We ran PET-OMAD-S (machine-learned potential) on In$_{2}$GaSbAs$_{2}$ [P3m1, #156] and found that its shear modulus (Hill average) is 23.40 GPa, its Young's modulus (Hill average) is 60.66 GPa, its elastic constant C11 is 80.76 GPa, its elastic constant C12 is 31.81 GPa, its elastic constant C13 is 30.85 GPa and its elastic constant C33 is 99.31 GPa.
We ran DFT (r2SCAN) on Li$_{2}$MnF$_{6}$ [P4$_{2}$/mnm, #136] and found that its shear modulus (Hill average) is 33.04 GPa, its Young's modulus (Hill average) is 83.46 GPa, its elastic constant C11 is 91.86 GPa, its elastic constant C12 is 55.60 GPa, its elastic constant C13 is 28.99 GPa and its elastic constant C33 is 116.9 GPa.
When wurtzite BP [P6$_{3}$mc, #186] is calculated with DFT (PBE), the shear modulus (Hill average) is 163.0 GPa, the Young's modulus (Hill average) is 366.4 GPa, the elastic constant C11 is 402.9 GPa, the elastic constant C12 is 56.78 GPa and the elastic constant C13 is 22.84 GPa. Experimentally, BP (F-43m) has a shear modulus of 157 GPa (polycrystal, derived from nanoindentation modulus and X-ray bulk modulus) and a Young's modulus of 324 GPa.
When In2GaS3 [Immm] is calculated with PET-MAD-S 1.6 (machine-learned potential), the shear modulus (Hill average) is 26.79 GPa, the Young's modulus (Hill average) is 67.52 GPa, the Poisson's ratio (Hill average) is 0.260, the longitudinal speed of sound in a polycrystal is 4.000 km/s, the transverse speed of sound in a polycrystal is 2.277 km/s and the elastic Debye temperature is 272.3 K.